DFT results

Crystal	Symmetry	Functional	V/N [Å^3/atom]	measured
As2 Rh3 Te1 Ti3	Imm2, No. 44	r2SCAN	17.7	-
LiAgSe	P1	r2SCAN	19.8	-
Br4 Cu1 Li2	C2/m, No. 12	r2SCAN	23.1	-
Al1 F4 Tl1	I4/mcm, No. 140	PBE	14.7	volume 14.11 Å³/atom (diffraction)
Ca2 Cu1 Ni6	R-3m, No. 166	PBE	14.5	-
TlMoF4	C2	r2SCAN	17.9	-
TaI3Br2	P-1	r²SCAN+rVV10	36.0	-
Ba1 S3 Ti1	Pm-3m, No. 221	r²SCAN+rVV10	22.1	Ba1 S3 Ti1 (P63/mmc): volume 22.92 Å³/atom (diffraction)
ordered K0.5Na1.5O	R-3m, No. 166	r²SCAN+rVV10	15.9	-
Al2 Ba1 Si1 Te6	P1, No. 1	r2SCAN	34.7	-
FeH(OH)F2·H2O	C2/m, No. 12	r²SCAN+rVV10	8.2	-
Rh2InPb	Fm-3m	r2SCAN	17.6	-
Ac1 S3 Sc1	Pnma, No. 62	r²SCAN+rVV10	23.7	-
Gd1 S6 Y3	R3, No. 146	PBE	25.7	-
Au1 Ba2 Cu2 La1 O7	Pmmm, No. 47	r2SCAN	14.4	-
Br2 H6 Mn1 N2	C2/m, No. 12	r²SCAN+rVV10	12.6	-